Compound & Symmetry & System & Functional & Remark & Result & experimental value \\
\hline
monoclinic Ba$_{2}$Au$_{2}$Zn & C2/m, no. 12 & (001) in-plane biaxial strain of +1.6%, no out-of-plane cell relaxation & WC & - & density of electronic states g(E) within roughly 0.2 eV on either side of the Fermi level 0.645 states/eV per atom & - \\
orthorhombic ordered Sr$_{1.5}$Ca$_{0.5}$Au$_{3}$Ag & F222, no. 22 & pressure: 2 GPa & DFT (PBEsol) & - & atomic volume 23 Å³ per atom & - \\
trigonal HfPt$_{2}$S$_{2}$Se$_{4}$ & P3m1, no. 156 & under biaxial strain of -2.4% in the (0001) plane & DFT (r2SCAN) & - & theoretical bandgap energy 0.7 eV & - \\
h-tungsten trioxide & P6/mmm, no. 191 & under biaxial strain of +1% in the (11$\bar{2}$0) plane & LAK & doubtful & direction-averaged hole mass m$_{h}$ (harmonic mean) 1.830 mₑ & - \\
trigonal Mg$_{3}$Zn$_{3}$Se$_{5}$Te & P3m1, no. 156 & - & BLYP & doubtful: it includes the strain energy of another functional's geometry & enthalpy of formation -1.0 eV atom⁻¹ & - \\
cubic CH$_{4}$ (methane) & I$\bar{4}$3m, no. 217 & pressure: 1.5 GPa & vdW-DF & - & lowest optical phonon frequency at Γ (imaginary shown as negative) 212.1 1/cm & - \\
orthorhombic PbMg$_{2}$Se$_{2}$Te & Immm, no. 71 & under uniaxial strain of +0.75% in the [001] direction & GLLB-SC & - & direction-averaged hole mass m$_{h}$ (harmonic mean) 0.163 mₑ & - \\
InGa4N3Bi2 & R3m & - & DFT (r2SCAN) & - & atomic volume 19 Å³ per atom & - \\
MgMoN2 & P3m1 & P3m1 order with 25% unlike pairs & PET-OMAD-S (machine-learned potential) & - & atomic volume 10 Å³ per atom & MgMoN2 (P63/mmc): volume = 9.68 Å³/atom (298 K, diffraction) \\
tetragonal WAu$_{4}$ & I4/mmm, no. 139 & - & hybrid DFT (HSE06) & - & theoretical bandgap energy 0.0 eV & - \\
CdBeZn2S4 & I-42m & - & DFT (PBEsol) & - & effective mass of electrons 0.20 mₑ & - \\
tetragonal Ti$_{3}$Ru$_{2}$Ir & I4/mmm, no. 139 & I4/mmm-type order, 67% pairs of dissimilar atoms & DFT (LDA) & doubtful: it includes the strain energy of another functional's geometry & enthalpy of formation -0.8 eV atom⁻¹ & - \\